r²SCAN gives CeNiCu in Pnma a calculated E_g of 0.00 eV.
G0W0 with spin-orbit coupling gives CsAlI4 in I-4 a calculated E_g of 5.76 eV.
r²SCAN gives RbNa(NO3)2 in R3m a calculated E_g of 3.31 eV.
HSE06 predicts that alpha-FeSO₄ has a calculated E_g of 4.00 eV.
HSEsol predicts that Rb₂Li₃AlSe₄ in C222 has a calculated E_g of 3.60 eV.
r²SCAN gives TiFe₂Ge₂ in I4/mmm a calculated E_g of 0.00 eV.
GW (G0W0 from HSE06) predicts that CsNaO in Cmcm (start: HSE06) has a calculated E_g of 3.24 eV.
r²SCAN gives Cs5AuSn4 in Cm a calculated E_g of 0.74 eV.
HSE06 gives Tl₂ZnBr₄ in P2₁/m a calculated E_g of 4.15 eV.
DD-RSH-CAM with spin-orbit coupling gives defect chalcopyrite CdAl2Se4 in I-4 a calculated E_g of 3.56 eV. In experiments on it, the optical gap is 2.95 eV (assuming a direct transition, at room temperature, by optical transmittance and reflectance, on a single crystal).
r²SCANh gives cubic HfW₂O₈ a calculated E_g of 5.29 eV.
DD-r²SCANH with spin-orbit coupling gives Cs2SnO2Se in Cmcm a calculated E_g of 4.19 eV.
HSE06 predicts that Ca2AlVO6 in R-3 has a calculated E_g of 2.93 eV.
GGA-PBE gives ordered Tl₂Te₀.₂₅Se₀.₇₅ in R3̄m a calculated E_g of 0.58 eV.
r²SCAN+U predicts that Sr₄Fe₄O₁₁ in C2/m has a calculated E_g of 0.96 eV.
HSE06 gives Li₈Bi₂O₇ in C2/m a calculated E_g of 3.97 eV.